YScSeS (Pm); DFT-LDA (remark: doubtful: it includes the strain energy of another functional's geometry); formation energy: -2.0 eV per atom
L12 Pt$_3$Pb (Pm$\bar{3}$m); WC; volume: 17 Å³ per atom [observed: volume = 16.71 Å³/atom (diffraction)]
Sr3SeTe2 (C2/m); MACE-MPA-0 (machine-learned potential); volume: 36 Å³ per atom
chalcostibite CuSbS$_2$, +1.2% [100] uniaxial strain; r²SCAN; energy relative to the unstrained cell: 0.937 meV/atom; uniaxial stress, positive in tension: 1.183 GPa
SbCl$_2$Br (P1); G0W0+BSE; binding energy of the lowest direct exciton: 0.704 eV; energy of the lowest bright exciton: 3.034 eV; refractive index at 589 nm with excitons: 2.396
Au$_2$CuAg$_2$Sn (R3m); HSE (remark: doubtful: this method may have relaxed the cell to another structure than the given one); formation energy: 0.1 eV per atom
Y$_2$Ni$_2$Te (P$\bar{6}$m2), -1% (0001) biaxial strain; GGA-PBEsol; density of states within about 0.2 eV of the Fermi level: 1.160 states/eV per atom; energy relative to the unstrained cell: 1.771 meV/atom; mean in-plane stress, positive in tension: -1.321 GPa
WOF3 (Cmcm); r²SCAN+rVV10; volume: 12 Å³ per atom
Ga3AlAs2Sb2 (P3m1); r²SCAN; volume: 26 Å³ per atom
Hg$_4$S$_3$Te (R3m), cell parameters taken from Cd$_4$S$_3$Te; r²SCAN; lowest optical phonon at the zone centre (negative if imaginary): 10.27 cm⁻¹
CsLi$_2$VO$_4$ (I$\bar{4}$2m); HSE06+BSE; binding energy of the lowest direct exciton: 2.357 eV; energy of the lowest bright exciton: 3.507 eV; refractive index at 589 nm with excitons: 1.878
hcp Zn (P63/mmc), started as hcp; DFT-LDA; volume: 13 Å³ per atom [observed: volume = 15.21 Å³/atom (diffraction)]
SrAuP (P$\bar{6}$m2); GGA-PBEsol; bulk modulus: 73 GPa
La3Y3Zn3AlGa2 (Imm2); r²SCAN+SOC; density of states within about 0.4 eV of the Fermi level: 0.686 states/eV per atom
ZrAuZn2 (F-43m); r²SCAN; lattice constant a: 6.469 Å; density: 10.28 g/cm³; mean distance to the nearest neighbour: 2.801 Å
Na$_2$BaSiSe$_4$ (I$\bar{4}$2m); BLYP; calculated band gap: 2.3 eV
In2PtAg (P4/mmm); HSE; volume: 19 Å³ per atom
RbSrCO$_3$F (P$\bar{6}$m2), ε$_{biax}$ = +2% in the (10$\bar{1}$0) plane, all other strains zero; M06-SX; calculated band gap: 6.1 eV
ZnTlAlS$_3$Te (P1); HSE; highest zone-centre vibration of the computed cell: 426.9 cm⁻¹
MoGeSi (C2/c), on the lattice of TiGeSi; optB88-vdW; calculated band gap: 0.0 eV
MoRhAg (Imm2); HSE; formation energy: 0.2 eV per atom
CoIn$_2$Cu (P4/mmm); SCAN (remark: not the ground state); density of states within about 0.2 eV of the Fermi level: 0.378 states/eV per atom; mean Fermi velocity: 5.728 10⁵ m/s; spin polarisation near the Fermi level: -42.18 %; largest spin moment on one atom: 1.267 μB
LaCu$_4$Pd (F$\bar{4}$3m); GGA-PBEsol (remark: without LO-TO splitting); highest zone-center phonon frequency: 270 cm⁻¹
Cs$_2$SrSn$_2$S$_4$ (C2/m); HSE; mean distance from S to its nearest neighbour: 2.579 Å
SnSi$_2$ (I$\bar{4}$m2), +2% (001) biaxial strain; DFT-LDA; volume: 25 Å³ per atom
NaSnBr3 (Cmc21), +1% biaxial strain in the (010) plane; r²SCAN+rVV10; volume: 32 Å³ per atom
BaCu3O4 (Cmmm), +1% biaxial strain in the (010) plane; BEEF-vdW; net magnetic moment: 0.1 μB per atom
HfNiTi$_2$Si$_4$ (Pm); GGA-PBEsol; elastic Debye temperature: 412.3 K
Mg2Zn3O5 (Imm2); DD-PBE0; calculated band gap: 4.1 eV [observed: Zn0.6Mg0.4O (alloy, wurtzite, P63mc): optical gap = 4.35 eV (film, 298 K, direct-gap plot, excitonic edge, barrier layer, optical transmittance)]
Ta$_3$V$_2$N$_5$ (P$\bar{6}$m2); PBEsol+DMFT; largest lasting moment of a d shell in the paramagnet: 0.052 μB; largest instantaneous moment of a d shell: 1.676 μB; mass enhancement of the quasiparticles: 1.183
AgCu$_2$I$_4$ (P$\bar{4}$2m), +1.2% (001) biaxial strain; PET-MAD-S 1.6 (machine-learned potential) (remark: without LO-TO splitting); highest zone-center phonon frequency: 159 cm⁻¹
RaAu$_2$F$_6$ (Immm); GGA-PBEsol; volume: 18 Å³ per atom